Sc5HfCu4 (P4/mmm) by hybrid DFT (HSE06) => density of states within about 0.2 eV of the Fermi level 0.645 states/eV per atom
FeTi2Ga2 (P4/mbm) by r²SCAN+SOC => density of states within about 0.2 eV of the Fermi level 0.584 states/eV per atom, largest spin moment on one atom 2.680 μB, largest orbital moment on one atom, in size 0.052 μB
MnCo3 (P63/mmc), +2% (0001) biaxial strain, out-of-plane dimension fixed by r²SCAN-L => density of states within about 0.2 eV of the Fermi level 1.279 states/eV per atom, spin polarisation near the Fermi level 57.65 %, largest spin moment on one atom 2.044 μB [experimental value: unstrained Co0.75Mn0.25 (alloy, Fm-3m): ordered moment = 0.6 μB (for Co, average moment)]
FeNi2Au (R-3m) by vdW-DF-cx => density of states within about 0.2 eV of the Fermi level 0.901 states/eV per atom, mean Fermi velocity 3.674 10⁵ m/s, spin polarisation near the Fermi level -63.00 %, largest spin moment on one atom 2.679 μB
Ca6In2O (Fm-3m), +2% (110) biaxial strain, out-of-plane dimension fixed by r²SCAN+D3(BJ)-ATM => density of states within about 0.2 eV of the Fermi level 0.999 states/eV per atom, energy relative to the unstrained cell 6.072 meV/atom, mean in-plane stress, positive in tension 1.750 GPa
Ta3B2 (P4/mbm), -4.5% (110) biaxial strain, out-of-plane dimension fixed by rSCAN => density of states within about 0.2 eV of the Fermi level 0.236 states/eV per atom
Fe3Ge (Fm-3m), biaxially strained by +2% in the (110) plane by HLE17 => density of states within about 0.2 eV of the Fermi level 0.709 states/eV per atom, mean Fermi velocity 3.595 10⁵ m/s, spin polarisation near the Fermi level -53.92 %, largest spin moment on one atom 2.655 μB [experimental value: unstrained Fe3Ge (Pm-3m): ordered moment = 2.2 μB (for Fe, by magnetisation measurements)]
HfPdCuIn (F-43m) by MS-PBEl => density of states within about 0.2 eV of the Fermi level 0.375 states/eV per atom, mean Fermi velocity 5.317 10⁵ m/s
ScRuZn5 (P4/mmm), biaxially strained by +1.2% in the (001) plane by DFT-PBEsol => density of states within about 0.2 eV of the Fermi level 0.610 states/eV per atom, energy relative to the unstrained cell 0.879 meV/atom, mean in-plane stress, positive in tension 0.677 GPa
InBi (P-6m2) by hybrid DFT (HSE06) (remark: doubtful: it relaxed to a cell whose proportions differ from the given one's by over 8%) => density of states within about 0.2 eV of the Fermi level 0.446 states/eV per atom, mean Fermi velocity 12.05 10⁵ m/s
Pb2SnZnTe4 (P4/mmm), at 6 GPa by TPSS => density of states within about 0.2 eV of the Fermi level 0.207 states/eV per atom
GaSe (Fm-3m) by DFT (LDA) => density of states within about 0.2 eV of the Fermi level 0.381 states/eV per atom, mean Fermi velocity 10.67 10⁵ m/s